At the PBEsol level, La3AsS (P21/m, No. 11) shows a volume of 28 Å³/atom.

According to SevenNet-l3i5 (machine-learned potential), TiNbMoCu (Pmmm) (+0.5% biaxial strain in the (001) plane) has an energy relative to the unstrained cell of 0.287 meV/atom and a mean in-plane stress, positive in tension of 0.564 GPa.

At the SevenNet-0+D3(BJ) (machine-learned potential) level, CS2 (Pbcn, No. 60) shows a volume of 29 Å³/atom.

According to PBE0, Ba2TlO3F (P4/nmm, No. 129) has a calculated band gap of 1.8 eV.

According to PBEsol, Ga4AlPN6 (R3, No. 146) (remark: without LO-TO splitting) has a highest zone-center phonon frequency of 1006 cm-1.

At the rVV10 level, C18H12BrN3O3 (P-1, No. 2) (remark: doubtful) shows a mean electron effective mass of 6.70 m_e.

According to HSE06, Ba6ZrO8 (Fm-3m) has a calculated band gap of 4.0 eV.

At the MS-PBEl level, Lu3Rh2Pt (P4/mmm, No. 123) shows a volume of 19 Å³/atom.

According to HSE06, BaAu3Si (P4/nmm) has a calculated band gap of 0.0 eV.

At the PBEsol level, Fe2Co2Ni3 (Cmmm, No. 65) shows a formation energy of 0.0 eV/atom.

At the PET-MAD-S 1.6 (machine-learned potential) level, InAl3N2P2 (P3m1, No. 156) shows a volume of 16 Å³/atom.

Experimentally, unstrained MoPt2 (Immm) has a volume of 14.77 Å³/atom (diffraction). At the MEAM (force field) level, MoPt2 (Immm) (+2% biaxial strain in the (010) plane) shows a volume of 15 Å³/atom.

According to SevenNet-0 (machine-learned potential), Sn2GePb (I-42d, No. 122) (uniaxial strain ∥ [001]: +0.75%) has an energy relative to the unstrained cell of 0.114 meV/atom and a uniaxial stress, positive in tension of 0.136 GPa.

According to PBEsol, 3R beta-CuCNS (uniaxial strain ∥ [11-20]: +1.6%) (remark: doubtful) has a mean electron effective mass of 1.44 m_e.

According to TPSS, Li5RuO4 (C2/m, No. 12) has a largest spin moment on one atom of 2.209 μB.

At the HSEsol level, SrIr2Si2 (I4/mmm, No. 139) (ε = +3% along [100], all other strain components zero) shows a calculated band gap of 0.0 eV.

Measurements on InGaP2 (alloy, F-43m) find an electron mass of 0.092 m_e (film, optically detected cyclotron resonance). At the vdW-DF-cx level, InGaP2 (P3m1, No. 156) shows a mean electron effective mass of 0.09 m_e.

According to r²SCAN+SOC, C8H32B6CrO2 (P21/c, No. 14) (at 3 GPa) (remark: not the ground state; doubtful: the run may have ended in a false, metastable or unconverged electronic or spin state) has a largest spin moment on one atom of 1.978 μB and a largest orbital moment on one atom, in size of 0.009 μB.

According to r²SCAN, FePd6Ir (P4/mmm, No. 123) (remark: doubtful) has a density of states within about 0.2 eV of the Fermi level of 1.029 states/eV per atom, a spin polarisation near the Fermi level of -6.45 % and a largest spin moment on one atom of 3.523 μB.

Measurements on SiO2 (amorphous) find an electron mass of 0.5 m_e (film, tunnelling effective mass, thermally grown thin oxide, Fowler-Nordheim tunnelling). At the PBEsol level, α-cristobalite SiO2 (+1.5% shear deformation between [001] and [110]) shows a mean electron effective mass of 0.54 m_e.

At the HSE06 level, Al2SnSe (I-42d, No. 122) (at 4 GPa) shows a volume of 25 Å³/atom.

According to HSE06, FePdS2 (P-6m2, No. 187) (at 8 GPa) has a calculated band gap of 0.0 eV.

At the r²SCAN+rVV10 level, InSnCrCl6 (P3, No. 143) shows an elastic constant C33 of 29.66 GPa, an elastic constant C44 of 2.50 GPa, a largest spin moment on one atom of 2.771 μB and a Poisson's ratio (Hill average) of 0.351.

At the PET-OMAD-S (machine-learned potential) level, SrCaPd2Al4Si2 (C2, No. 5) (remark: without LO-TO splitting) shows a highest zone-center phonon frequency of 401 cm-1.